crystal; space group; case; functional; remark; result; experiment
Zr2PtS4Se2; Cm; -; vdW-DF2; doubtful: it includes the strain energy of another functional's geometry; formation energy -1.2 eV per atom; -
B2 plutonium selenide; -; -; r2SCAN; -; bulk modulus 79 GPa; PuSe (Fm-3m): bulk modulus = 98 GPa (high-pressure experiment)
Co2Zr2Sc3; C2/m, #12; -; BEEF-vdW; -; density of states within about 0.2 eV of the Fermi level 1.103 states/eV per atom; -
PtNi2; P-3m1, #164; constrained to the Ir2Pt lattice; WC; -; theoretical band gap 0.0 eV; -
Pd2PtCoSi4; Pm, #6; -; r2SCAN; -; "density 8.585 g/cm³; mean distance to the nearest neighbour 2.357 Å; lattice constant a 5.418 Å; lattice constant b 3.446 Å; lattice constant c 6.001 Å; β of the conventional cell 90.33 °"; -
Sn2SeTe; Pmn21; on the lattice of Ge2SeTe; r2SCAN; -; density of states within about 0.2 eV of the Fermi level 0.047 states/eV per atom; -
PdIrSi2; Pmc2_1, #26; -; MACE-MPA-0 (machine-learned potential); -; "shear modulus (Hill average) 73.84 GPa; Young's modulus (Hill average) 193.5 GPa; Poisson's ratio (Hill average) 0.310; longitudinal speed of sound in a polycrystal 5.176 km/s; transverse speed of sound in a polycrystal 2.715 km/s; elastic Debye temperature 369.0 K"; -
CdMgSi2As4; Aem2, #39; -; PBEsol+D3(BJ); doubtful: it includes the strain energy of another functional's geometry; formation energy -0.1 eV per atom; -
Hg2CdZn3S6; P1, #1; -; optB86b-vdW; doubtful: it includes the strain energy of another functional's geometry; formation energy -0.6 eV per atom; -
Rb2PdH6; Fm-3m; -; PBEsol; -; volume 17 Å³ per atom; -
NaLiZnS2; I-4m2; -; PBEsol0; -; theoretical band gap 3.8 eV; NaLiZnS2 (alloy, P-3m1): band gap = 3.41 eV (UV-Vis transmission)
Cu2HgSiS4; I-42m; at 6 GPa; PBEsol; -; electron effective mass 0.16 electron masses; -